Fe4Rh (I4/m)
functional: r2SCAN
computed Eg: 0.0 eV

C₉H₇Cl₂NO (P-1)
functional: HSE06
computed Eg: 2.7 eV

WPd₄ (I4/m)
functional: r2SCAN
computed Eg: 0.0 eV

zinc selenite (Pnma)
functional: HSE06
computed Eg: 5.2 eV

LaTiGe₃ (P6₃/mmc)
functional: r2SCAN
computed Eg: 0.0 eV

Ca₂Au₂Al₃ (C2/m)
functional: r2SCAN
computed Eg: 0.0 eV

FrTl₅Cl₆ (C2/m)
functional: HSE06
computed Eg: 3.7 eV

LaAuO₂ (Immm)
functional: r2SCAN
computed Eg: 1.6 eV

MnPt6Al5 (C2/m)
functional: r2SCAN
computed Eg: 0.0 eV

Sr₄SnTe₅ (I4/mmm)
functional: HSE06
computed Eg: 1.2 eV

Li₃Sr₃La₅O₁₂ (Pm)
functional: r2SCAN
computed Eg: 3.4 eV

Au₇Sn₃ (C2/m)
functional: r2SCAN
computed Eg: 0.0 eV

ordered Rb₀.₂K₀.₈I₀.₈Br₀.₂ (I4/m)
functional: HSE06
computed Eg: 5.0 eV

tetragonal inverse spinel magnesium orthostannate
functional: HSE06
computed Eg: 4.8 eV

Y4C7 (P21/c)
functional: HSE06
computed Eg: 0.3 eV

V₂Pd₆Pt (C2/m)
functional: r2SCAN
computed Eg: 0.0 eV

Ba₆Ga₅ (Immm)
functional: r2SCAN
computed Eg: 0.0 eV

Ba₂GaSe₄ (P2₁/c)
functional: r2SCAN+rVV10
computed Eg: 1.3 eV
experimental value: band gap = 1.63 eV (UV/vis/NIR diffuse reflectance)

V₂RhIr₉ (P4/mmm)
functional: HSE06
computed Eg: 0.0 eV

Na₂HfGe₂O₇ (P-1)
functional: r2SCAN
computed Eg: 4.5 eV

iridium trifluoride (R-3c)
functional: HSE06
computed Eg: 3.2 eV

RbBiCr₂O₈ (Pnna)
functional: HSE06
computed Eg: 3.4 eV

SrCa2AsCl3 (P4/mmm)
functional: r2SCAN+rVV10
computed Eg: 1.8 eV

CsPb(BF₄)₃ (Cm)
functional: r2SCAN
computed Eg: 7.5 eV